Computed values

- YRu2Si2 (No. 139): LDA DOS near EF (about ±0.2 eV) 0.505 states/eV per atom
- LaFeO3 (R-3c): WC DOS near EF (about ±0.2 eV) 0.553 states/eV per atom, spin polarisation in the vicinity of the Fermi level -64.71 %, maximum site-projected spin moment 2.478 Bohr magnetons; vs experiment: LaFeO3 (orthorhombic perovskite, Pnma): ordered moment 4.6 μB (for Fe)
- PtTe2 (No. 164): LDA (VWN) DOS near EF (about ±0.2 eV) 0.424 states/eV per atom, avg. Fermi velocity vF 6.021 10⁵ m/s
- GaAlO3 (No. 221), lattice parameters set to InAlO3 values: LDA DOS near EF (about ±0.2 eV) 0.438 states/eV per atom, Voigt–Reuss–Hill shear modulus 65.64 GPa, E_VRH 173.2 GPa, single-crystal elastic constant C11 250.3 GPa, single-crystal elastic constant C12 114.5 GPa, single-crystal elastic constant C44 64.16 GPa
- Ba2FeNbO6 (No. 123), -1.5% (001) biaxial strain: PBE (remark: not the ground state) DOS near EF (about ±0.2 eV) 0.227 states/eV per atom, spin polarisation in the vicinity of the Fermi level -53.51 %, maximum site-projected spin moment 3.537 Bohr magnetons, ΔE vs. the undeformed cell 6.227 meV atom⁻¹, mean in-plane stress σ∥ (positive = tensile) -4.691 GPa
- LiNbSe3 (R-3c), at 2 GPa: PBE DOS near EF (about ±0.2 eV) 0.161 states/eV per atom
- Co (No. 225): r2SCAN DOS near EF (about ±0.2 eV) 0.676 states/eV per atom, avg. Fermi velocity vF 5.421 10⁵ m/s, spin polarisation in the vicinity of the Fermi level -64.15 %, maximum site-projected spin moment 1.960 Bohr magnetons; vs experiment: Co (cubic close-packed (fcc), nanocrystalline, Fm-3m): ordered moment 1.8 μB (film, 21.6 nm, for Co, 300 K, SQUID magnetometry)
- FeNi3B2 (No. 42), +0.75% (100) biaxial strain: PBEsol DOS near EF (about ±0.2 eV) 0.800 states/eV per atom, spin polarisation in the vicinity of the Fermi level -30.62 %, maximum site-projected spin moment 2.042 Bohr magnetons
- MnCoB4 (No. 25), +1.2% (001) biaxial strain: PBEsol DOS near EF (about ±0.2 eV) 0.266 states/eV per atom, ΔE vs. the undeformed cell 4.240 meV atom⁻¹, mean in-plane stress σ∥ (positive = tensile) 7.425 GPa
- Pb2NCl (No. 166): PBE DOS near EF (about ±0.2 eV) 0.118 states/eV per atom
- TaCo (No. 187): r2SCAN+rVV10 DOS near EF (about ±0.2 eV) 0.927 states/eV per atom, avg. Fermi velocity vF 3.198 10⁵ m/s, spin polarisation in the vicinity of the Fermi level -25.91 %, maximum site-projected spin moment 1.291 Bohr magnetons
- AlNb3 (No. 166), lattice parameters set to AlMo3 values: BLYP DOS near EF (about ±0.2 eV) 0.732 states/eV per atom, avg. Fermi velocity vF 4.951 10⁵ m/s
- MgGe2SnO5 (No. 156): LDA+U (remark: doubtful) DOS near EF (about ±0.2 eV) 0.069 states/eV per atom
- IrAg (P-6m2), on the lattice of CoAg: WC DOS near EF (about ±0.2 eV) 1.220 states/eV per atom, avg. Fermi velocity vF 3.177 10⁵ m/s
- PtSn4-type IrSn4, +0.75% (001) biaxial strain: PBEsol DOS near EF (about ±0.2 eV) 0.420 states/eV per atom, mean in-plane stress σ∥ (positive = tensile) 0.489 GPa
- Cd2SnS2Se (No. 44): PBEsol DOS near EF (about ±0.2 eV) 0.146 states/eV per atom
- LiHg2Si2 (No. 127), lattice parameters set to LiRh2Si2 values: PBE (remark: doubtful) DOS near EF (about ±0.2 eV) 0.256 states/eV per atom
- TiBi2AlO6 (No. 148): PBEsol DOS near EF (about ±0.2 eV) 0.319 states/eV per atom
- TaNiGeSi (No. 31): PBE DOS near EF (about ±0.2 eV) 0.671 states/eV per atom
- MnFe2Ni3 (P2/m): r2SCAN DOS near EF (about ±0.2 eV) 0.652 states/eV per atom, spin polarisation in the vicinity of the Fermi level -52.37 %, maximum site-projected spin moment 3.614 Bohr magnetons
- CoPtCu6 (No. 187), +1.5% (0001) biaxial strain: LDA DOS near EF (about ±0.2 eV) 0.843 states/eV per atom, spin polarisation in the vicinity of the Fermi level -66.33 %, maximum site-projected spin moment 1.465 Bohr magnetons
- ZrNb2MoN4 (No. 156): r2SCAN DOS near EF (about ±0.2 eV) 0.308 states/eV per atom
- PtCu (No. 156), (0001) in-plane biaxial strain of +2.25%, no out-of-plane cell relaxation: RPBE DOS near EF (about ±0.2 eV) 0.599 states/eV per atom
- TiGeSi (No. 22), +3% [001] uniaxial strain: PBE DOS near EF (about ±0.2 eV) 0.408 states/eV per atom, tension-positive uniaxial stress 8.942 GPa
- InWAs3 (No. 167), lattice parameters set to LaWAs3 values: PBEsol DOS near EF (about ±0.2 eV) 0.634 states/eV per atom
- MoCrSi2 (No. 4), +1.6% (100) biaxial strain: TPSS DOS near EF (about ±0.2 eV) 0.922 states/eV per atom
- CuTiN2 (No. 194): revPBE DOS near EF (about ±0.2 eV) 0.713 states/eV per atom
- InS (P63/mmc), started as wurtzite: LDA (VWN) DOS near EF (about ±0.2 eV) 0.483 states/eV per atom, avg. Fermi velocity vF 5.718 10⁵ m/s
- Cd2SeTe (R-3m): PW91 DOS near EF (about ±0.2 eV) 0.314 states/eV per atom, avg. Fermi velocity vF 4.607 10⁵ m/s
- AlCu (No. 187), +2.4% (0001) biaxial strain: vdW-DF2 DOS near EF (about ±0.2 eV) 0.304 states/eV per atom, ΔE vs. the undeformed cell 5.370 meV atom⁻¹, mean in-plane stress σ∥ (positive = tensile) 2.682 GPa
- SrZrPt4 (F-43m), +1.5% biaxial strain in the (110) plane: PBEsol DOS near EF (about ±0.2 eV) 0.503 states/eV per atom, ΔE vs. the undeformed cell 4.584 meV atom⁻¹, mean in-plane stress σ∥ (positive = tensile) 2.467 GPa
- Bh CoPt, under 8 GPa pressure: LDA DOS near EF (about ±0.2 eV) 0.967 states/eV per atom, avg. Fermi velocity vF 3.764 10⁵ m/s, spin polarisation in the vicinity of the Fermi level -61.22 %, maximum site-projected spin moment 1.809 Bohr magnetons; vs experiment: CoPt (P4/mmm): ordered moment 1.7 μB (for Co, on a powder)